Simulation summary

* titanium monohydride in P63/mmc, #194: r2SCAN formation energy per atom -0.31 eV/atom
* Li2Ni2TiO5 in C2/c: r2SCAN+U formation energy per atom -2.18 eV/atom
* AgV2S4 in C2/m, #12: r2SCAN formation energy per atom -0.91 eV/atom
* Mg3B2N4 in P42/mcm, #132: r2SCAN formation energy per atom -0.98 eV/atom
* SrZn2Sb2 in P-3m1, #164: r2SCAN+rVV10 formation energy per atom -0.59 eV/atom
* Tb3Ni3Ga2 in Cmcm, #63: PBE formation energy per atom -0.55 eV/atom
* Zr2TiO3 in P-62m, #189: r2SCAN formation energy per atom -2.83 eV/atom
* CsYV2O7 in R3m, #160: r2SCAN formation energy per atom -2.92 eV/atom
* CuMn2F6 in P-1, #2: r2SCAN+U formation energy per atom -2.56 eV/atom
* yttrium pyrogermanate in C2/m, #12: PBE formation energy per atom -2.59 eV/atom
* ThNi2Pt3 in P6/mmm, #191: r2SCAN formation energy per atom -0.68 eV/atom
* titanium orthosilicate in P6422, #181: PBE formation energy per atom -2.89 eV/atom
* FePt5P in P4/mmm: r2SCAN formation energy per atom -0.40 eV/atom
* LiCo2O3 in C2/m, #12: r2SCAN+U formation energy per atom -1.50 eV/atom
* KPt2Se3 in R-3m, #166: r2SCAN formation energy per atom -0.75 eV/atom
* Hf2OsCl2 in I4/mmm, #139, without spin polarization: r2SCAN+rVV10 formation energy per atom -1.14 eV/atom
* Mn18Al19Si17 in P4mm, #99: r2SCAN formation energy per atom -0.30 eV/atom
* YTh2HO5 in P3m1, #156: PBE formation energy per atom -3.33 eV/atom
* LiMnF4 in R3, #146: r2SCAN+U formation energy per atom -2.72 eV/atom
* Ba4Fe2Te4I5 in I4/m, #87: r2SCAN+rVV10 formation energy per atom -1.48 eV/atom
* Pt2NiGe in I4/mcm: r2SCAN formation energy per atom -0.28 eV/atom
* MgNiS4 in P21/c, #14: r2SCAN formation energy per atom -0.72 eV/atom
* RbCaI3 in Pnma, #62: r2SCAN+rVV10 formation energy per atom -1.82 eV/atom
* molybdenum tetrachloride in P-1, #2: r2SCAN+U+rVV10 formation energy per atom -1.03 eV/atom; vs measured: MoCl4 (phase not stated): formation enthalpy -114.8 kcal/mol (298 K)
* Ag3BiS3 in R3c: r2SCAN+D4 formation energy per atom -0.22 eV/atom
* ZrCoRuAl in P42/mmc, #131: r2SCAN formation energy per atom -0.62 eV/atom
* rhombohedral perovskite lanthanum cobaltite: r2SCAN+U formation energy per atom -2.54 eV/atom; vs measured: formation enthalpy -1232 kJ/mol (powder, 298.15 K, acid solution calorimetry)
* KNaSO4 in P3m1, #156: r2SCAN formation energy per atom -2.00 eV/atom
* CuTaS2 in P63mc: r2SCAN formation energy per atom -0.91 eV/atom
* NiPtF6 in P-31c, #163: PBE formation energy per atom -1.48 eV/atom
* Cs2CoMn2S4 in I-42d, #122: r2SCAN formation energy per atom -1.16 eV/atom
* indium fluoride in R-3c, #167: HSE06 formation energy per atom -2.66 eV/atom; vs measured: formation enthalpy -1189.9 kJ/mol (298 K)